{"compound": "BiAuSr", "space_group": "F-43m, No. 216", "experiment": "BiAuSr (P63/mmc): volume = 28.80 Å³/atom (diffraction)", "method": "r2SCAN+rVV10", "volume per atom [A^3/atom]": 29.7}
{"compound": "GaAl3In6P4As6", "space_group": "Pm, No. 6", "method": "DFT-r2SCAN", "volume per atom [A^3/atom]": 25.1}